DFT results

When SSeZr [C2/m, #12] is calculated with PBE+D3(BJ), the volume is 23.2 Å³ per atom.
When N3Sc2Y [P-3m1, #164] is calculated with PBEsol, the volume is 12.2 Å³ per atom.
When Cs2I6InNa [P4/mmm, #123] (under 1.5 GPa) is calculated with PBEsol, the volume is 39.8 Å³ per atom.
When LiZn2Tl [I4/mmm] is calculated with SevenNet-l3i5 (machine-learned potential), the volume is 18.4 Å³ per atom.
When Ba2TiNbO6 [P4/mmm] is calculated with MACE-MPA-0 (machine-learned potential), the volume is 13.8 Å³ per atom.
When K2N2O3S3 [Pm, #6] is calculated with revPBE, the volume is 23.3 Å³ per atom.
When ordered SrHf0.5Ti0.5O3 [P4/mmm, #123] is calculated with PBE, the volume is 13.2 Å³ per atom.
We ran r2SCAN on Ti8Mo4CN3 [P-3m1] and found that its volume is 13.2 Å³ per atom.
When Br2Ca6ClP3 [P31m, #157] is calculated with PBE+D3(BJ), the volume is 28.7 Å³ per atom.
When TiWC [P3m1] (+2% biaxial strain in the (10-10) plane) is calculated with PBE, the volume is 12.9 Å³ per atom.
We ran PBE+D3(BJ) on Ga2TeSe [P-6m2] and found that its volume is 27.2 Å³ per atom.
When C2Fe5Ho2Si [P4/mbm, #127] is calculated with PBE, the volume is 11.5 Å³ per atom.
We ran PET-OMat-S (machine-learned potential) on CoFeSiZn [F-43m, #216] and found that its volume is 12.1 Å³ per atom.
When Cd4SeSnTe4 [P4mm, #99] is calculated with rev-vdW-DF2 (remark: doubtful: the cell's symmetry or starting geometry may have kept it from a lower structure), the volume is 26.2 Å³ per atom.
When AlTa [P-6m2, #187] is calculated with PBE, the volume is 17.2 Å³ per atom.
When germanium disulphide [Ibam, #72] is calculated with r2SCAN+D3(BJ), the volume is 25.8 Å³ per atom. In experiments on GeS2 (I-42d), the volume is 22.88 Å³/atom (diffraction).